Formula & Space group & Case & Method & Remark & Result & measured \\
\hline
Pb2SeS & P4/mmm & (110) surface, 9.2 Å film & LDA & - & electron affinity 4.08 eV & - \\
BiSb3Te6 & Cm & - & r2SCAN+D3(BJ) & - & lattice constant a 15.59 Å; lattice constant b 4.268 Å; lattice constant c 10.14 Å & - \\
cubic BaF8Sr3 & #221 & neutral interstitial Ba, 24-atom supercell & r²SCAN & - & largest shift of a host atom 0.317 Å & - \\
zincblende carborundum & - & (1 1 0) facet, 6.2 Å film with H-terminated surfaces & r²SCAN & - & electron affinity 2.45 eV & - \\
cubic Se3TeZn4 & #215 & - & PET-MAD-S 1.6 (machine-learned potential) & - & shear modulus (Hill average) 28.13 GPa; Young's modulus (Hill average) 72.29 GPa; highest zone-centre vibration of the computed cell 202.8 cm⁻¹; energy of mixing from ZnTe and ZnSe in the F-43m structure 17.43 meV/atom & - \\
trigonal As3B5GaP3 & #156 & substitutional Ge on the B site (site 3 of 5), substitution level 1/15 & PBEsol & - & substitution energy 1.47 eV & - \\
Si3GeSn2 & P3m1 & - & PET-OMAD-S (machine-learned potential) & - & shear modulus (Hill average) 30.25 GPa; Young's modulus (Hill average) 78.14 GPa; elastic constant C11 108.9 GPa; elastic constant C12 41.91 GPa; elastic constant C13 35.38 GPa; elastic constant C33 119.3 GPa & - \\
tetragonal Al4Sr & #139 & substitutional Zr on the Sr site, substitution level 1/5 & SCAN & doubtful: it includes the strain energy of another functional's geometry & substitution energy 2.05 eV & - \\
tetragonal ZnAl2Se4 (zinc aluminum selenide) & #82 & neutral Al monovacancy (site 1 of 2), 35-atom supercell & PBEsol & - & net spin moment of the cell 3 μB; largest spin moment on one atom 0.535 μB & - \\
SrZrPd4Ga4 & Cmm2 & Ag substituting for Pd (site 2 of 3), 1 in 12 & PBE & - & lattice constant a 5.896 Å; lattice constant b 5.901 Å; lattice constant c 10.93 Å; mean distance from the doped site to its 5 nearest neighbours 2.693 Å; change in volume per atom 0.710 % & - \\
triclinic Pb10S8SeTe & #2 & - & PBE & - & energy of mixing from Pb5S4Se and Pb5S4Te in the C2/m structure 1.914 meV/atom & - \\
rhombohedral CoTi & #166 & - & PET-OMat-S (machine-learned potential) & - & formation energy -0.35 eV per atom & CoTi (Pm-3m): formation enthalpy -82.6 kJ/mol (298 K, direct synthesis calorimetry) \\
monoclinic Lu2Si2O7 (lutetium disilicate) & #12 & (1 1 0) facet, film 15.8 angstroms in thickness & PET-OMAD-S (machine-learned potential) & - & surface energy 0.81 J/m² & - \\
monoclinic HfO4Sn & #12 & (1 1 0) facet, film 11.3 angstroms in thickness & PBE & - & computed smallest direct gap 2.383 eV & - \\
hexagonal Ag3Au3Sn2 & #187 & neutral Sn monovacancy (site 2 of 2), 24-atom cell, μi = μi(pure element) & PBE & doubtful: it includes the strain energy of another functional's geometry & formation energy 0.15 eV & - \\
InGaAsSb & P3m1 & (11-20) surface, 8.7 Å film & PBEsol & - & electron affinity 3.81 eV & - \\